Simulation summary

FeB-type LaSi (space group Pnma), (010) surface, 4.0 Å film; WC; ionization potential 2.17 eV
AuAg₃S₂ (space group R32), (0001)-oriented surface, slab thickness = 11.0 Å; HSE06@PBE; ionization potential 6.33 eV
CdZnS2 (space group R3m), (11-20) surface, 5.9 Å film; HSE06@PBE; ionization potential 6.66 eV
3R-gallium monoselenide, freestanding sheet, 1 monolayer; PBEsol+D3+SOC; ionization potential 5.79 eV; vs experiment: GaSe (P-6m2): ionisation energy = 5.4 eV (ultraviolet photoemission in ultrahigh vacuum)
AlGaNP (space group P3m1), (11-20)-oriented surface, slab thickness = 5.2 Å; LDA; ionization potential 5.54 eV
Pb3SnO4 (space group Pm), sheet, 2 layers; PBE+D3(BJ) (remark: doubtful); ionization potential 4.89 eV
MgV2O6 (space group C2/m), (110) surface, 6.4 Å film; r2SCAN; ionization potential 7.90 eV
RbO (space group Immm), (100) surface, 4.2 Å film; TPSS; ionization potential 1.84 eV
BiSbSe3 (space group R3m), sheet, 3 layers; LDA; ionization potential 5.62 eV
GeSSe (space group P2/m), freestanding sheet, 1 monolayer; r2SCAN; ionization potential 5.95 eV
YF₃ (yttrium(III) fluoride) (space group P-3m1), (10-10)-oriented surface, slab thickness = 17.0 Å; rSCAN; ionization potential 9.49 eV
In₆TeSSe₄ (space group Cm), freestanding sheet, layer count 2; PBE+D3(BJ) (remark: doubtful); ionization potential 5.18 eV